Simulation summary

CsAgIn2Te4 (C2/c) was studied in HSE06 hybrid DFT, where its calculated smallest direct band-gap energy Eg,dir equals 1.59 eV.

BeAlAsTe (R3m) was studied in HSE06 hybrid DFT, where its calculated smallest direct band-gap energy Eg,dir equals 2.79 eV.

Within HSE06 hybrid DFT, Pb2PoTe (R-3m) is found to have a calculated smallest direct band-gap energy Eg,dir of 0.89 eV.

CsCuHfSe3 (Cmcm) was studied in HSEsol, where its calculated smallest direct band-gap energy Eg,dir equals 1.08 eV, its calculated band gap with SOC equals 1.02 eV, its ρ equals 6.57 g/cm^3 and its E_compound − E_competing phases equals -24 meV atom⁻¹. Measurements on CsCuHfSe3 (Cmcm) find a band gap of 1.2 eV (powder, diffuse reflectance).

Within HSE06 hybrid DFT, InGaSe2S (Cmc2_1) is found to have a calculated smallest direct band-gap energy Eg,dir of 1.81 eV.

CsIn(TeO3)BrCl (P-1) was studied in HSE06 hybrid DFT, where its calculated smallest direct band-gap energy Eg,dir equals 4.68 eV.

TlNbSe3 (Pnma) was studied in HSE06 hybrid DFT, where its calculated smallest direct band-gap energy Eg,dir equals 0.58 eV.

CsIBr2 (P6_3/mmc) was studied in HSE06+D3, where its calculated smallest direct band-gap energy Eg,dir equals 3.01 eV, its calculated band gap with SOC equals 2.55 eV, its ρ equals 4.51 g/cm^3 and its E_compound − E_competing phases equals 97 meV atom⁻¹. In the lab, CsIBr2 (Pnma) shows a density of 4.25 g/cm³.

Within HSE06 hybrid DFT, CsZnSb (I4/mmm) is found to have a calculated smallest direct band-gap energy Eg,dir of 1.49 eV and a calculated band gap with SOC of 1.13 eV.

Within r2SCAN+rVV10, Sb4TeSe5 (P2_1/m) is found to have a calculated smallest direct band-gap energy Eg,dir of 0.85 eV.

zinc-blende InAs (F-43m) was studied in HSEsol, where its calculated smallest direct band-gap energy Eg,dir equals 0.41 eV, its calculated band gap with SOC equals 0.28 eV, its ρ equals 5.70 g/cm^3 and its E_compound − E_competing phases equals -267 meV atom⁻¹. When InAs (F-43m) is measured, the band gap is 0.41 eV (12 K, photoluminescence), the band gap is 0.36 eV (cubic, 300 K) and the density is 5.66 g/cm³ (300 K).

AlTa3O3N4 (Amm2) was studied in HSE06 hybrid DFT, where its calculated smallest direct band-gap energy Eg,dir equals 2.54 eV and its calculated band gap with SOC equals 2.54 eV.

Within PBE0, Cs3TaO4 (P-43m) is found to have a calculated smallest direct band-gap energy Eg,dir of 4.36 eV and a ρ of 4.82 g/cm^3.

Li2Sr8O(O2)8 (I4/mmm) was studied in HSE06 hybrid DFT, where its calculated smallest direct band-gap energy Eg,dir equals 4.94 eV and its calculated band gap with SOC equals 4.93 eV.

Within HSE06 hybrid DFT, cubic GeTe (Fm-3m) is found to have a calculated smallest direct band-gap energy Eg,dir of 0.42 eV.

Within HSE06+D3, SOF2 (P2_1) is found to have a calculated smallest direct band-gap energy Eg,dir of 7.36 eV and a ρ of 2.11 g/cm^3.

Within HSEsol, BN (F-43m) is found to have a calculated smallest direct band-gap energy Eg,dir of 10.65 eV, a ρ of 3.58 g/cm^3 and an E_compound − E_competing phases of -1280 meV atom⁻¹. In experiments on BN (F-43m), the density is 3.48 g/cm³ (cubic, zincblende, theoretical density). In experiments on BN (hexagonal (layered), P63/mmc), the smallest direct gap is 6.42 eV (film, 300 K, photocurrent excitation spectroscopy).

PbBi4Ta2O11Te (P2/c) was studied in HSE06 hybrid DFT, where its calculated smallest direct band-gap energy Eg,dir equals 1.97 eV.

Within HSE06 hybrid DFT, LiLuTi2O6 (R3) is found to have a calculated smallest direct band-gap energy Eg,dir of 5.40 eV.

AsP7 (R3) was studied in HSE06 hybrid DFT, where its calculated smallest direct band-gap energy Eg,dir equals 1.96 eV and its ρ equals 3.06 g/cm^3.

Within HSE06 hybrid DFT, SrZrSe3 (Pnma) is found to have a calculated smallest direct band-gap energy Eg,dir of 0.75 eV.

LiTiO(AsO4) (Cmme) was studied in HSE06+D3, where its calculated smallest direct band-gap energy Eg,dir equals 5.89 eV, its calculated band gap with SOC equals 5.38 eV, its ρ equals 3.83 g/cm^3 and its E_compound − E_competing phases equals 58 meV atom⁻¹.

Within HSE06 hybrid DFT, Si2C5 (Pna2_1) is found to have a calculated smallest direct band-gap energy Eg,dir of 2.13 eV.

Within HSE06 hybrid DFT, CsCuHg5As4Te4Se8 (I-4) is found to have a calculated smallest direct band-gap energy Eg,dir of 1.77 eV and a calculated band gap with SOC of 1.74 eV.